Calculated properties

Formula & Symmetry & Case & Functional & Average volume per atom [A^3/atom] & measured \\
\hline
L12 AlCu$_3$ & Pm-3m & - & LDA & 11.5 & - \\
ScMnNi2 & P4/mmm & - & HSE06 & 14.5 & - \\
monoclinic MnFe$_5$ intermetallic & P2/m & - & PET-OMat-S (machine-learned potential) & 11.3 & - \\
orthorhombic Mo$_2$AlRh intermetallic & Cmmm & - & PET-OMat-S (machine-learned potential) & 15.0 & - \\
Ca2SiAl & Cmcm & - & LDA & 22.1 & - \\
α-sodium cobalt oxide & - & biaxial ε$_∥$ = +2%, (0001) plane & PET-MAD-S 1.6+D3(BJ) (machine-learned potential) & 9.4 & - \\
cubic antiperovskite SnBa$_3$O & - & - & LDA & 30.7 & volume = 32.34 Å³/atom (diffraction) \\
rhombohedral strontium carbonate & R3m & +1.5% uniaxial strain parallel to [0001] & SevenNet-0 (machine-learned potential) & 13.6 & unstrained SrCO3 (Pnma): volume = 12.95 Å³/atom (diffraction) \\